First-principles data

Compound  Symmetry  Case  experiment  Method  Remark  Result
SnBaF6(11-20) slab  R-3  11.4 Å thick  -  GGA-PBE  -  ionisation energy 9.19 eV
ZrHf2S3Se3  -  neutral S vacancy (next to 1 Hf and 2 Zr) in a sheet, calculated in a cell of 27 atoms  -  GGA-PBEsol  -  theoretical maximum gap around the Fermi energy 0.989 eV; theoretical occupied-unoccupied gap 0.000 eV
Ag2O3(010) slab  Fdd2  12.9 Å thick  -  r2SCANh+D4  doubtful: the step to a band edge, which was taken from another method's bands, may not hold here  theoretical Eg (direct) 1.186 eV
moganite (SiO2)  -  -  SiO2 (P42/mnm): optical gap = 8.75 eV (single crystal, 290 K, optical absorption threshold)  DFT-LDA  -  theoretical Eg (direct) 7.173 eV
TaWS4  C2/m  sheet, 1 layer  -  GGA-PBE  doubtful: it includes the strain energy of another functional's geometry  formation energy from the elements -1.00 eV per atom
SnTiSi2O8  P3m1  -  -  SevenNet-l3i5 (machine-learned potential)  -  formation energy from the elements -2.44 eV per atom
AlGaB2N4(11-20) slab  P3m1  5.8 Å thick  -  HSE06@PBE  -  theoretical bandgap energy 3.23 eV
PaNa3F8  I4/mmm  substitutional Cd impurity at the Na site (site 1 of 2), 1 of 6 replaced  -  B3LYP  -  theoretical maximum gap around the Fermi energy 5.534 eV; M_tot per cell 1 μ_B; highest spin moment of any atom 0.586 μ_B
Ga2AlNP2  P3m1  (11-20) surface, 3.6 Å film  -  WC  -  ionisation energy 5.69 eV
BiSb3Te6  Cm  2D sheet, 2 monolayers  bulk BiSb3Te6 (alloy, R-3m): band gap = 0.17 eV (FTIR absorption edge)  HSEsol  -  theoretical bandgap energy 0.63 eV
K6Cl5Br  P2/m  -  -  GGA-PBE  -  mean atomic volume 32.9 Å3/atom
In3AlN4  P-43m  -  -  GGA-PBEsol  -  mean atomic volume 14.0 Å3/atom
Sn3Ba  P6_3/mmc  neutral Sn vacancy, calculated in a cell of 24 atoms  -  GGA-PBEsol  -  mean radial shift ⟨Δr⟩ of the defect's first neighbours (negative if inward) -0.037 angstrom; maximum atomic displacement in the host lattice 0.130 angstrom
TaTi(010) slab  Cmmm  9.3 Å thick  -  GGA-PBEsol  -  electron work function 4.17 eV
TiSi2(010) slab  Immm  8.5 Å thick  -  GGA-PBE  -  mean distance to the closest neighbouring atom 2.610 angstrom; distance between the top and bottom atomic planes of the slab 6.903 angstrom; shortest nearest-neighbor distance 2.566 angstrom
Ca2SrF6(10-10) slab  P-3m1  13.6 Å thick  -  HSE06@PBE  -  conduction band minimum below the vacuum level 1.18 eV
AlGaNAs  P3m1  -  -  DFT-LDA  -  near-Fermi-level density of states (DOS, window half-width ≈ 0.4 eV) 0.103 states/eV per atom
W2Nb2SSe7  Pm  -  -  r2SCAN+D3(BJ)  -  cell length a 5.820 angstrom; unit-cell edge length b 3.358 angstrom; unit-cell parameter c 12.87 angstrom; volumetric mass density 7.518 g/cm^3; mean distance to the closest neighbouring atom 2.528 angstrom; β angle of the conventional unit cell 90.12 deg
CaPbB4C4  I422  (100) surface, 10.8 Å film  -  GGA-PBE  -  ionisation energy 4.64 eV
CsCl-type CsBr  -  substitutional Se impurity at the Br site, 1 of 16 replaced  -  MACE-MPA-0 (machine-learned potential)  -  ΔE_sub 2.61 eV
Cu8PdMg3  P-4m2  neutral Cu vacancy (12-fold site), 24-site supercell, all Δμ = 0 relative to the elemental phases  -  GGA-PBE  doubtful: it includes the strain energy of another functional's geometry  formation energy E_f 0.69 eV
In2Ge2O7  Fd-3m  neutral Cu interstitial, 44-atom cell  undoped In2Ge2O7 (C2/m): band gap = 4.43 eV  r²SCAN  -  theoretical maximum gap around the Fermi energy 0.507 eV; theoretical occupied-unoccupied gap 0.000 eV
NiCoPtAl3  P4mm  -  -  PET-OMat-S (machine-learned potential)  -  formation energy from the elements -0.72 eV per atom
AsP  -  (11-20) film, about 9 Å thick, with Sb for the outermost As  -  GGA-PBEsol  doubtful: the cells may differ in a second way, such as a distortion that only some of them made, so their differences needn't come from the stated change  near-Fermi-level density of states (DOS, window half-width ≈ 0.2 eV) 0.140 states/eV per atom
Ga3In3As4Sb2  P1  neutral In-on-Ga antisite defect (next to 3 As and 1 Sb), 24-site supercell, all Δμ = 0 relative to the elemental phases  -  GGA-PBE  doubtful: it includes the strain energy of another functional's geometry  formation energy E_f 0.28 eV
SiSn  Ama2  -  -  r2SCAN+rVV10  -  theoretical bandgap energy 0.00 eV
GaInSb2  P1  substitutional Zn impurity at the In site (site 1 of 3), 1 of 6 replaced  -  PET-OMAD-S (machine-learned potential)  -  ΔE_sub 0.27 eV
WNbCN(010) slab  Cm  8.7 Å thick  -  GGA-PBE  doubtful: it includes the strain energy of another functional's geometry  surface energy 3.28 J m⁻²
vaesite (NiS2)  -  (001) surface, 8.3 Å thick  -  r²SCAN  -  electron work function 4.90 eV
2H-TaS2  -  2D sheet, 3 monolayers  -  rVV10  -  cleaving energy 0.50 J m⁻²
L12 AuCu3  Pm-3m  (111) surface, 6.5 Å film  -  SevenNet-l3i5 (machine-learned potential)  -  surface energy 1.09 J m⁻²
PtHfS2Se2(110) slab  Imm2  10.6 Å thick  -  GGA-PBE  -  conduction band minimum below the vacuum level 5.34 eV